{"compound": "PtSn3S6Se2", "space_group": "P3m1, trigonal", "system": "-1.2% uniaxial strain along [11-20]", "method": "HSE06+D3(BJ)", "calculated band gap [eV]": 0.99}
{"compound": "Ni3VSe4", "space_group": "P-43m, cubic", "method": "DFT-r2SCAN", "calculated band gap [eV]": 0.00}
{"compound": "SnPdPtMg", "space_group": "Pmmm, orthorhombic", "method": "DFT-HSE06", "calculated band gap [eV]": 0.00}
{"compound": "ZrSrAs2O8", "space_group": "C2/m, monoclinic", "method": "DFT-r2SCAN", "remark": "doubtful: two programs disagree under PBEsol", "calculated band gap [eV]": 4.19}
{"compound": "Ag2GeTe2S", "space_group": "Cmc21", "system": "at 2 GPa", "method": "B1WC", "calculated band gap [eV]": 0.82}
{"compound": "CuNiSb", "space_group": "F-43m", "method": "PBEsol+DMFT", "calculated band gap [eV]": 0.00}
{"compound": "Zn2STe", "space_group": "R3m, rhombohedral", "system": "+5.4% shear strain between [0001] and [1-100]", "method": "DFT-HSE06", "calculated band gap [eV]": 1.23, "experiment": "unstrained ZnS0.5Te0.5 (alloy): band gap 2.36 eV"}
{"compound": "chalcopyrite zinc tin antimonide", "method": "r2SCAN+SOC", "calculated band gap [eV]": 0.00, "experiment": "band gap 0.4 eV (chalcopyrite, 298 K)"}
{"compound": "D022 vanadium trialuminide", "system": "+1% biaxial strain in the (110) plane, other dimensions held", "method": "DFT-HSE06", "calculated band gap [eV]": 0.00}
{"compound": "1T-tin disulfide", "system": "+0.75% shear strain between [0001] and [11-20]", "method": "HSE06+D3", "calculated band gap [eV]": 2.48, "experiment": "unstrained SnS2 (2H polytype, hexagonal layered, P-3m1): band gap 2.25 eV (single crystal, 300 K, FTIR optical absorption)"}
{"compound": "MgCdHg4Te6", "space_group": "P3m1", "method": "DFT-HSE06", "calculated band gap [eV]": 0.42}
{"compound": "rubidium hexafluorotantalate (RbTaF6)", "space_group": "Fm-3m, cubic", "system": "+3% uniaxial strain along [111]", "method": "DFT-PBEsol", "calculated band gap [eV]": 6.65}
{"compound": "AlBN2", "space_group": "R3m, rhombohedral", "system": "+2% biaxial strain in the (0001) plane", "method": "DFT-HSE06", "calculated band gap [eV]": 4.50}
{"compound": "AlNaSeS", "space_group": "C2, monoclinic", "method": "MN12-SX", "calculated band gap [eV]": 3.90}
{"compound": "MgRb2SiS4", "space_group": "I-42m, tetragonal", "method": "rMGGAC", "calculated band gap [eV]": 4.81}
{"compound": "1T-hafnium disulfide", "space_group": "P-3m1, trigonal", "method": "GAM", "calculated band gap [eV]": 1.38, "experiment": "band gap 1.9 eV"}
{"compound": "Ga2InPAs2", "space_group": "I-4m2, tetragonal", "method": "DFT-r2SCAN", "calculated band gap [eV]": 0.85}
{"compound": "CuSrBaAs2", "space_group": "Cmc21, orthorhombic", "system": "+1.5% shear strain between [001] and [010]", "method": "DFT-HSE06", "calculated band gap [eV]": 0.00}
{"compound": "PdSrBaO2Se", "space_group": "I4/mmm, tetragonal", "method": "DFT-HSE06", "calculated band gap [eV]": 0.00}
{"compound": "HfTaSnSe6", "space_group": "P3m1", "method": "r2SCAN+D3(BJ)", "calculated band gap [eV]": 0.00}
{"compound": "marcasite-type ruthenium dinitride", "system": "+3% uniaxial strain along [001]", "method": "DFT-HSE06", "calculated band gap [eV]": 0.00}
{"compound": "AlGa5P4Sb2", "space_group": "Pmm2, orthorhombic", "method": "DFT-HSE06", "calculated band gap [eV]": 1.04}
{"compound": "W3VSe4Te4", "space_group": "Pmm2", "method": "DFT (LDA)", "calculated band gap [eV]": 0.00}
{"compound": "cubic lanthanum ferrite", "method": "HSEsol", "remark": "doubtful", "calculated band gap [eV]": 0.93}
{"compound": "HfScO", "space_group": "P4/nmm, tetragonal", "method": "DFT-HSE06", "calculated band gap [eV]": 0.00}
{"compound": "InHgCuTe3", "space_group": "Cm, monoclinic", "method": "DFT (LDA)", "calculated band gap [eV]": 0.00}
{"compound": "silver indium sulfide (AgInS2)", "space_group": "C2/m, monoclinic", "method": "DFT-PBEsol", "remark": "doubtful: it relaxed to a cell whose proportions differ from the given one's by over 8%", "calculated band gap [eV]": 0.93, "experiment": "AgInS2 (chalcopyrite, I-42d): band gap 1.91 eV (300 K, direct, unpolarised light, photoconductivity)"}
{"compound": "MgZnS2", "space_group": "I-42d", "method": "DFT (LDA)", "calculated band gap [eV]": 2.52}
{"compound": "SnAs2O6F2", "space_group": "P-3m1", "method": "DD-RSH-CAM", "calculated band gap [eV]": 7.10}
{"compound": "Ta2Se", "space_group": "P4/nmm, tetragonal", "method": "HISS", "calculated band gap [eV]": 0.00, "experiment": "band gap 0 eV (a metal, no gap)"}
{"compound": "SrLi4N2", "space_group": "I41/amd, tetragonal", "method": "r2SCAN0", "calculated band gap [eV]": 2.85}
{"compound": "Zn5STe4", "space_group": "R3m, rhombohedral", "system": "+3.38% shear strain between [11-20] and [0001]", "method": "DFT-PBEsol", "calculated band gap [eV]": 0.48}